| formula | symmetry | system | functional | remark | result | measured |
|---|---|---|---|---|---|---|
| Nb6Co9Sb8 | No. 216 | double counting: fixed, bands: pbesol, kelvin: 600 | PBEsol+DMFT at 600 K with a fixed double counting, paramagnetic | - | paramagnet's gap by DMFT 0.0 eV; paramagnet's largest lasting local moment along one axis by DMFT 1.90 μB; largest instantaneous local moment along one axis by DMFT 2.01 μB | - |
| La2GaP | No. 63 | - | r2SCAN meta-GGA | - | shear modulus 34 GPa; Young's modulus 86 GPa | - |
| Y2NiSiO6 | C2/m | - | r2SCAN+U | - | net magnetic moment 0.00 μB per atom | - |
| AgAu5Se3 | P-3m1 | - | r2SCAN+rVV10 | - | formation energy 0.05 eV per atom | - |
| zinc arsenide | No. 148 | - | r2SCAN meta-GGA | - | net magnetic moment 0.00 μB per atom | - |
| ZnHfO3 | No. 29 | - | r2SCAN meta-GGA | - | density 8.71 g/cm³; energy above competing phases 67 meV/atom; cohesive energy 6.14 eV/atom | - |
| magnesium metaborate | No. 43 | - | r2SCAN meta-GGA | - | density 3.53 g/cm³; cohesive energy 6.16 eV/atom | - |
| EuTa2S6 | P-1 | - | r2SCAN meta-GGA | the magnetic order is undecided | net magnetic moment 0.00 μB per atom | - |
| CuMg3SbF5 | No. 38 | - | r2SCAN+rVV10 | - | calculated band gap 0.00 eV | - |
| LiSr4CuNi2N4 | No. 69 | (102) slab, no spin | r2SCAN meta-GGA | - | work function 2.87 eV | - |
| Cu5(BO3)Se | Pnma | - | r2SCAN+rVV10 | - | formation energy -0.86 eV per atom | - |
| ScWAs3 | Pnma | - | r2SCAN+rVV10 | - | formation energy -0.41 eV per atom | - |
| Fe2IrPd | No. 166 | - | r2SCAN meta-GGA | - | formation energy -0.08 eV per atom | - |
| magnesium hexafluorosilicate | No. 148 | - | r2SCAN+rVV10 | - | shear modulus 48 GPa; Young's modulus 102 GPa | - |
| Li2Pd2H | No. 64 | (111) slab | DFT (PBEsol) | - | surface energy 1.17 J/m² | - |
| Sc3Se4 | No. 12 | - | r2SCAN+rVV10 | - | volume 22.6 Å³ per atom | - |
| VPdAu | No. 15 | - | r2SCAN meta-GGA | - | density 12.71 g/cm³; energy above competing phases -7 meV/atom; cohesive energy 4.32 eV/atom; states at Fermi level 0.33 per eV per atom | - |
| Ba6Hf4ReTcO18 | No. 10 | - | r2SCAN meta-GGA | - | volume 14.1 Å³ per atom | - |
| L12 PdAu3 | Pm-3m | - | r2SCAN meta-GGA | - | volume 16.8 Å³ per atom | - |
| Mn2HTeBr | No. 107 | - | r2SCAN+rVV10 | - | calculated band gap 0.63 eV | - |
| Na3CaW4N8 | No. 160 | - | r2SCAN meta-GGA | - | density 8.89 g/cm³; energy above competing phases 38 meV/atom; states at Fermi level 0.35 per eV per atom | - |
| Sr2FeTi2N5 | No. 71 | - | r2SCAN meta-GGA | - | density 4.99 g/cm³; energy above competing phases 34 meV/atom; cohesive energy 5.44 eV/atom | - |
| CdZn2TeSe2 | Cc | light: lamp, lifetime: 1, gap: HSE06, bands: semilocal | HSE06, with r2SCAN's spin-orbit correction | - | calculated band gap in the cell 1.73 eV | - |
| lanthanum vanadate | No. 63 | - | r2SCAN meta-GGA | - | calculated band gap 3.58 eV | LaVO4 (monoclinic monazite, P21/c): band gap = 3.4 eV (powder, 300 K, diffuse reflectance) |